DFT results

| Formula | Space group | Theory | Remark | Result | experiment |
|---|---|---|---|---|---|
| tetragonal SnBe₂SiP₄ | No. 82 | r²SCAN | - | κL along a at 300 K (BTE, r2SCAN) 46.13 W m-1 K-1; r2SCAN lattice thermal conductivity κL in the b direction at 300 K from the phonon Boltzmann equation 46.13 W m-1 K-1; lattice thermal conductivity κL in the c direction at 300 K from the phonon BTE with the r2SCAN functional 36.77 W m-1 K-1; r2SCAN BTE mean free path Λ50 at 50% thermal conductivity accumulation at 300 K 513.4 nm; direction-averaged phonon thermal conductivity of the isotopically pure crystal at 300 K from the Boltzmann transport equation with r2SCAN 47.37 W m-1 K-1; relative weight of four-phonon processes in the scattering of heat-conducting phonons at 300 K (r2SCAN Boltzmann transport) 4.9 % | - |
| triclinic In₆Cu₃TlSiTe₁₃ | No. 1 | r2SCAN+rVV10 | - | κL along a at 300 K (BTE, r2SCAN) 0.71 W m-1 K-1; r2SCAN lattice thermal conductivity κL in the b direction at 300 K from the phonon Boltzmann equation 0.71 W m-1 K-1; lattice thermal conductivity κL in the c direction at 300 K from the phonon BTE with the r2SCAN functional 0.76 W m-1 K-1; r2SCAN BTE mean free path Λ50 at 50% thermal conductivity accumulation at 300 K 86.6 nm; direction-averaged phonon thermal conductivity of the isotopically pure crystal at 300 K from the Boltzmann transport equation with r2SCAN 0.72 W m-1 K-1; relative weight of four-phonon processes in the scattering of heat-conducting phonons at 300 K (r2SCAN Boltzmann transport) 15.0 % | - |
| orthorhombic MgAg₂SiTe₄ | No. 31 | r²SCAN | - | κL along a at 300 K (BTE, r2SCAN) 0.99 W m-1 K-1; r2SCAN lattice thermal conductivity κL in the b direction at 300 K from the phonon Boltzmann equation 0.78 W m-1 K-1; lattice thermal conductivity κL in the c direction at 300 K from the phonon BTE with the r2SCAN functional 0.88 W m-1 K-1; r2SCAN BTE mean free path Λ50 at 50% thermal conductivity accumulation at 300 K 56.6 nm; direction-averaged phonon thermal conductivity of the isotopically pure crystal at 300 K from the Boltzmann transport equation with r2SCAN 0.90 W m-1 K-1; 4-phonon to total scattering rate ratio τ_4ph⁻¹/τ_tot⁻¹ for heat-carrying modes at 300 K (r2SCAN) 25 % | - |
| orthorhombic Be₈BaAs₂P₄ | No. 71 | r2SCAN+rVV10 | without scattering by electrons | κL along a at 300 K (BTE, r2SCAN) 16.23 W m-1 K-1; r2SCAN lattice thermal conductivity κL in the b direction at 300 K from the phonon Boltzmann equation 12.59 W m-1 K-1; lattice thermal conductivity κL in the c direction at 300 K from the phonon BTE with the r2SCAN functional 4.21 W m-1 K-1; direction-averaged phonon thermal conductivity of the isotopically pure crystal at 300 K from the Boltzmann transport equation with r2SCAN 11.05 W m-1 K-1; highest principal lattice thermal conductivity (LTC) at 300 K from an r2SCAN phonon BTE calculation 16.23 W m-1 K-1 | - |
| InAl3As4 | Pmn21 | r2SCAN+rVV10 | - | κL along a at 300 K (BTE, r2SCAN) 25.51 W m-1 K-1; r2SCAN lattice thermal conductivity κL in the b direction at 300 K from the phonon Boltzmann equation 21.61 W m-1 K-1; lattice thermal conductivity κL in the c direction at 300 K from the phonon BTE with the r2SCAN functional 24.30 W m-1 K-1; r2SCAN BTE mean free path Λ50 at 50% thermal conductivity accumulation at 300 K 369.1 nm; direction-averaged phonon thermal conductivity of the isotopically pure crystal at 300 K from the Boltzmann transport equation with r2SCAN 23.87 W m-1 K-1; relative weight of four-phonon processes in the scattering of heat-conducting phonons at 300 K (r2SCAN Boltzmann transport) 12.0 % | - |
| cubic calcium indium oxide | No. 227 | r²SCAN | - | κL along a at 300 K (BTE, r2SCAN) 14.69 W m-1 K-1; r2SCAN lattice thermal conductivity κL in the b direction at 300 K from the phonon Boltzmann equation 14.69 W m-1 K-1; lattice thermal conductivity κL in the c direction at 300 K from the phonon BTE with the r2SCAN functional 14.69 W m-1 K-1; r2SCAN BTE mean free path Λ50 at 50% thermal conductivity accumulation at 300 K 145.2 nm; direction-averaged phonon thermal conductivity of the isotopically pure crystal at 300 K from the Boltzmann transport equation with r2SCAN 14.73 W m-1 K-1; relative weight of four-phonon processes in the scattering of heat-conducting phonons at 300 K (r2SCAN Boltzmann transport) 4.0 % | - |
| monoclinic Ba₂SiSb₄ | No. 12 | r²SCAN | without scattering by electrons | κL along a at 300 K (BTE, r2SCAN) 1.02 W m-1 K-1; r2SCAN lattice thermal conductivity κL in the b direction at 300 K from the phonon Boltzmann equation 1.54 W m-1 K-1; lattice thermal conductivity κL in the c direction at 300 K from the phonon BTE with the r2SCAN functional 0.72 W m-1 K-1; direction-averaged phonon thermal conductivity of the isotopically pure crystal at 300 K from the Boltzmann transport equation with r2SCAN 1.12 W m-1 K-1; highest principal lattice thermal conductivity (LTC) at 300 K from an r2SCAN phonon BTE calculation 1.54 W m-1 K-1 | - |
| 4H-aluminium nitride | - | r2SCAN+rVV10 | - | κL along a at 300 K (BTE, r2SCAN) 263.35 W m-1 K-1; r2SCAN lattice thermal conductivity κL in the b direction at 300 K from the phonon Boltzmann equation 263.35 W m-1 K-1; lattice thermal conductivity κL in the c direction at 300 K from the phonon BTE with the r2SCAN functional 212.83 W m-1 K-1; r2SCAN BTE mean free path Λ50 at 50% thermal conductivity accumulation at 300 K 184.8 nm; direction-averaged phonon thermal conductivity of the isotopically pure crystal at 300 K from the Boltzmann transport equation with r2SCAN 246.93 W m-1 K-1; relative weight of four-phonon processes in the scattering of heat-conducting phonons at 300 K (r2SCAN Boltzmann transport) 1.8 % | AlN (wurtzite, P63mc): thermal conductivity = 180 W/(m K) (ceramic) |
| orthorhombic arsenic dioxide | No. 62 | r2SCAN+rVV10 | - | κL along a at 300 K (BTE, r2SCAN) 1.83 W m-1 K-1; r2SCAN lattice thermal conductivity κL in the b direction at 300 K from the phonon Boltzmann equation 4.12 W m-1 K-1; lattice thermal conductivity κL in the c direction at 300 K from the phonon BTE with the r2SCAN functional 1.97 W m-1 K-1; r2SCAN BTE mean free path Λ50 at 50% thermal conductivity accumulation at 300 K 9.6 nm; direction-averaged phonon thermal conductivity of the isotopically pure crystal at 300 K from the Boltzmann transport equation with r2SCAN 2.65 W m-1 K-1; relative weight of four-phonon processes in the scattering of heat-conducting phonons at 300 K (r2SCAN Boltzmann transport) 16.5 % | - |
| GeS2 | I-42d | r²SCAN | - | κL along a at 300 K (BTE, r2SCAN) 6.55 W m-1 K-1; r2SCAN lattice thermal conductivity κL in the b direction at 300 K from the phonon Boltzmann equation 6.55 W m-1 K-1; lattice thermal conductivity κL in the c direction at 300 K from the phonon BTE with the r2SCAN functional 8.99 W m-1 K-1; r2SCAN BTE mean free path Λ50 at 50% thermal conductivity accumulation at 300 K 37.0 nm; direction-averaged phonon thermal conductivity of the isotopically pure crystal at 300 K from the Boltzmann transport equation with r2SCAN 7.57 W m-1 K-1; relative weight of four-phonon processes in the scattering of heat-conducting phonons at 300 K (r2SCAN Boltzmann transport) 13.3 % | - |
| trigonal AlGaBe₆Ag₂O₁₀ | No. 164 | r²SCAN | - | κL along a at 300 K (BTE, r2SCAN) 70.34 W m-1 K-1; r2SCAN lattice thermal conductivity κL in the b direction at 300 K from the phonon Boltzmann equation 70.34 W m-1 K-1; lattice thermal conductivity κL in the c direction at 300 K from the phonon BTE with the r2SCAN functional 18.00 W m-1 K-1; r2SCAN BTE mean free path Λ50 at 50% thermal conductivity accumulation at 300 K 36.0 nm; direction-averaged phonon thermal conductivity of the isotopically pure crystal at 300 K from the Boltzmann transport equation with r2SCAN 54.68 W m-1 K-1; relative weight of four-phonon processes in the scattering of heat-conducting phonons at 300 K (r2SCAN Boltzmann transport) 4.9 % | - |
| monoclinic InSbS | No. 12 | r2SCAN+rVV10 | - | κL along a at 300 K (BTE, r2SCAN) 1.69 W m-1 K-1; r2SCAN lattice thermal conductivity κL in the b direction at 300 K from the phonon Boltzmann equation 9.76 W m-1 K-1; lattice thermal conductivity κL in the c direction at 300 K from the phonon BTE with the r2SCAN functional 2.80 W m-1 K-1; r2SCAN BTE mean free path Λ50 at 50% thermal conductivity accumulation at 300 K 39.4 nm; direction-averaged phonon thermal conductivity of the isotopically pure crystal at 300 K from the Boltzmann transport equation with r2SCAN 4.64 W m-1 K-1; relative weight of four-phonon processes in the scattering of heat-conducting phonons at 300 K (r2SCAN Boltzmann transport) 11.0 % | - |
| Pb4Sn2TaAsO13 | Pmn21 | r²SCAN | - | κL along a at 300 K (BTE, r2SCAN) 1.21 W m-1 K-1; r2SCAN lattice thermal conductivity κL in the b direction at 300 K from the phonon Boltzmann equation 1.02 W m-1 K-1; lattice thermal conductivity κL in the c direction at 300 K from the phonon BTE with the r2SCAN functional 1.03 W m-1 K-1; r2SCAN BTE mean free path Λ50 at 50% thermal conductivity accumulation at 300 K 1.2 nm; direction-averaged phonon thermal conductivity of the isotopically pure crystal at 300 K from the Boltzmann transport equation with r2SCAN 1.09 W m-1 K-1; relative weight of four-phonon processes in the scattering of heat-conducting phonons at 300 K (r2SCAN Boltzmann transport) 20.0 % | - |
| chalcopyrite SnMgAs₂ | No. 122 | r2SCAN+rVV10 | - | κL along a at 300 K (BTE, r2SCAN) 12.90 W m-1 K-1; r2SCAN lattice thermal conductivity κL in the b direction at 300 K from the phonon Boltzmann equation 12.90 W m-1 K-1; lattice thermal conductivity κL in the c direction at 300 K from the phonon BTE with the r2SCAN functional 13.43 W m-1 K-1; r2SCAN BTE mean free path Λ50 at 50% thermal conductivity accumulation at 300 K 281.9 nm; direction-averaged phonon thermal conductivity of the isotopically pure crystal at 300 K from the Boltzmann transport equation with r2SCAN 13.33 W m-1 K-1; relative weight of four-phonon processes in the scattering of heat-conducting phonons at 300 K (r2SCAN Boltzmann transport) 10.7 % | - |
| Ba3LaAlGeO8 | P21 | r²SCAN | - | κL along a at 300 K (BTE, r2SCAN) 1.13 W m-1 K-1; r2SCAN lattice thermal conductivity κL in the b direction at 300 K from the phonon Boltzmann equation 1.10 W m-1 K-1; lattice thermal conductivity κL in the c direction at 300 K from the phonon BTE with the r2SCAN functional 0.91 W m-1 K-1; r2SCAN BTE mean free path Λ50 at 50% thermal conductivity accumulation at 300 K 9.7 nm; direction-averaged phonon thermal conductivity of the isotopically pure crystal at 300 K from the Boltzmann transport equation with r2SCAN 1.05 W m-1 K-1; relative weight of four-phonon processes in the scattering of heat-conducting phonons at 300 K (r2SCAN Boltzmann transport) 20.7 % | - |
| monoclinic SnGeSeS | No. 11 | r2SCAN+rVV10 | - | κL along a at 300 K (BTE, r2SCAN) 2.15 W m-1 K-1; r2SCAN lattice thermal conductivity κL in the b direction at 300 K from the phonon Boltzmann equation 5.85 W m-1 K-1; lattice thermal conductivity κL in the c direction at 300 K from the phonon BTE with the r2SCAN functional 1.02 W m-1 K-1; r2SCAN BTE mean free path Λ50 at 50% thermal conductivity accumulation at 300 K 20.0 nm; direction-averaged phonon thermal conductivity of the isotopically pure crystal at 300 K from the Boltzmann transport equation with r2SCAN 3.09 W m-1 K-1; relative weight of four-phonon processes in the scattering of heat-conducting phonons at 300 K (r2SCAN Boltzmann transport) 10.3 % | - |
| monoclinic CdCu₂GeTe₂S₂ | No. 5 | r²SCAN | - | κL along a at 300 K (BTE, r2SCAN) 3.66 W m-1 K-1; r2SCAN lattice thermal conductivity κL in the b direction at 300 K from the phonon Boltzmann equation 3.78 W m-1 K-1; lattice thermal conductivity κL in the c direction at 300 K from the phonon BTE with the r2SCAN functional 3.75 W m-1 K-1; r2SCAN BTE mean free path Λ50 at 50% thermal conductivity accumulation at 300 K 115.0 nm; direction-averaged phonon thermal conductivity of the isotopically pure crystal at 300 K from the Boltzmann transport equation with r2SCAN 3.70 W m-1 K-1; relative weight of four-phonon processes in the scattering of heat-conducting phonons at 300 K (r2SCAN Boltzmann transport) 14.1 % | - |
| PbBi6O12 | P-1 | r²SCAN | - | κL along a at 300 K (BTE, r2SCAN) 1.36 W m-1 K-1; r2SCAN lattice thermal conductivity κL in the b direction at 300 K from the phonon Boltzmann equation 1.32 W m-1 K-1; lattice thermal conductivity κL in the c direction at 300 K from the phonon BTE with the r2SCAN functional 0.94 W m-1 K-1; r2SCAN BTE mean free path Λ50 at 50% thermal conductivity accumulation at 300 K 15.1 nm; direction-averaged phonon thermal conductivity of the isotopically pure crystal at 300 K from the Boltzmann transport equation with r2SCAN 1.21 W m-1 K-1; relative weight of four-phonon processes in the scattering of heat-conducting phonons at 300 K (r2SCAN Boltzmann transport) 13.2 % | - |
| orthorhombic RhNaGeO₄ | No. 59 | r²SCAN | - | κL along a at 300 K (BTE, r2SCAN) 2.17 W m-1 K-1; r2SCAN lattice thermal conductivity κL in the b direction at 300 K from the phonon Boltzmann equation 13.90 W m-1 K-1; lattice thermal conductivity κL in the c direction at 300 K from the phonon BTE with the r2SCAN functional 15.56 W m-1 K-1; r2SCAN BTE mean free path Λ50 at 50% thermal conductivity accumulation at 300 K 23.3 nm; direction-averaged phonon thermal conductivity of the isotopically pure crystal at 300 K from the Boltzmann transport equation with r2SCAN 10.83 W m-1 K-1; relative weight of four-phonon processes in the scattering of heat-conducting phonons at 300 K (r2SCAN Boltzmann transport) 12.6 % | - |
| monoclinic CdAg₂GeTe₄ | No. 7 | r²SCAN | - | κL along a at 300 K (BTE, r2SCAN) 0.86 W m-1 K-1; r2SCAN lattice thermal conductivity κL in the b direction at 300 K from the phonon Boltzmann equation 0.78 W m-1 K-1; lattice thermal conductivity κL in the c direction at 300 K from the phonon BTE with the r2SCAN functional 0.94 W m-1 K-1; r2SCAN BTE mean free path Λ50 at 50% thermal conductivity accumulation at 300 K 69.2 nm; direction-averaged phonon thermal conductivity of the isotopically pure crystal at 300 K from the Boltzmann transport equation with r2SCAN 0.87 W m-1 K-1; relative weight of four-phonon processes in the scattering of heat-conducting phonons at 300 K (r2SCAN Boltzmann transport) 22.2 % | - |
| BiZnO3 | R3 | r²SCAN | - | κL along a at 300 K (BTE, r2SCAN) 2.04 W m-1 K-1; r2SCAN lattice thermal conductivity κL in the b direction at 300 K from the phonon Boltzmann equation 2.04 W m-1 K-1; lattice thermal conductivity κL in the c direction at 300 K from the phonon BTE with the r2SCAN functional 1.90 W m-1 K-1; r2SCAN BTE mean free path Λ50 at 50% thermal conductivity accumulation at 300 K 23.5 nm; direction-averaged phonon thermal conductivity of the isotopically pure crystal at 300 K from the Boltzmann transport equation with r2SCAN 1.99 W m-1 K-1; relative weight of four-phonon processes in the scattering of heat-conducting phonons at 300 K (r2SCAN Boltzmann transport) 10.8 % | - |
| hexagonal magnesium lead arsenide Mg₂PbAs₂ | No. 194 | r2SCAN+rVV10 | - | κL along a at 300 K (BTE, r2SCAN) 0.86 W m-1 K-1; r2SCAN lattice thermal conductivity κL in the b direction at 300 K from the phonon Boltzmann equation 0.86 W m-1 K-1; lattice thermal conductivity κL in the c direction at 300 K from the phonon BTE with the r2SCAN functional 1.00 W m-1 K-1; r2SCAN BTE mean free path Λ50 at 50% thermal conductivity accumulation at 300 K 6.5 nm; direction-averaged phonon thermal conductivity of the isotopically pure crystal at 300 K from the Boltzmann transport equation with r2SCAN 0.92 W m-1 K-1; relative weight of four-phonon processes in the scattering of heat-conducting phonons at 300 K (r2SCAN Boltzmann transport) 17.0 % | - |
| SiS | Cmc21 | r2SCAN+D4 | - | κL along a at 300 K (BTE, r2SCAN) 16.34 W m-1 K-1; r2SCAN lattice thermal conductivity κL in the b direction at 300 K from the phonon Boltzmann equation 0.98 W m-1 K-1; lattice thermal conductivity κL in the c direction at 300 K from the phonon BTE with the r2SCAN functional 13.98 W m-1 K-1; relative weight of four-phonon processes in the scattering of heat-conducting phonons at 300 K (r2SCAN Boltzmann transport) 22.7 %; r2SCAN BTE mean free path Λ50 at 50% thermal conductivity accumulation at 300 K 18.2 nm; direction-averaged phonon thermal conductivity of the isotopically pure crystal at 300 K from the Boltzmann transport equation with r2SCAN 10.56 W m-1 K-1 | - |
| α-cadmium diphosphide | - | r²SCAN | - | κL along a at 300 K (BTE, r2SCAN) 8.90 W m-1 K-1; r2SCAN lattice thermal conductivity κL in the b direction at 300 K from the phonon Boltzmann equation 8.75 W m-1 K-1; lattice thermal conductivity κL in the c direction at 300 K from the phonon BTE with the r2SCAN functional 10.04 W m-1 K-1; r2SCAN BTE mean free path Λ50 at 50% thermal conductivity accumulation at 300 K 337.7 nm; direction-averaged phonon thermal conductivity of the isotopically pure crystal at 300 K from the Boltzmann transport equation with r2SCAN 9.41 W m-1 K-1; relative weight of four-phonon processes in the scattering of heat-conducting phonons at 300 K (r2SCAN Boltzmann transport) 8.8 % | CdP2 (P43212): thermal conductivity = 15 W/(m K) (single crystal, 300 K) |